Computed values

Within DFT-HSE06, Bi4O7 (P-1) is found to have a theoretical Eg (direct) of 2.54 eV, a density of 9.12 g/cc and a ΔE vs. competing phases of 4 meV atom⁻¹. In the lab, Bi4O7 (P-1) shows a band gap of 1.89 eV (optical gap quoted from earlier work).

ReFeSi (Pm) was studied in DFT-r2SCAN, where its cell volume per atom equals 13 Å³ per atom.

K5(CN2)3 (Im-3m) was studied in DFT-r2SCAN, where its ΔEf equals -0.5 eV per atom.

Ca4N2HBr (R-3m) was studied in DFT-r2SCAN, where its shear modulus equals 40 GPa and its modulus of elasticity equals 98 GPa.

Within r2SCAN+rVV10, InSnS3 (P-31m) is found to have a cell volume per atom of 25 Å³ per atom.

Within rev-vdW-DF2, the (01-12) face of 1T-molybdenum disulfide (P-3m1) (remark: perhaps lowered by a distortion) is found to have a specific surface energy of 0.3 J/m^2.

Within DFT-r2SCAN, the (210) face of SnN2 (Pa-3) is found to have a specific surface energy of 1.8 J/m^2.

Cs2CeO3 (Cmc21) was studied in HSE06+D3, where its cell volume per atom equals 23 Å³ per atom.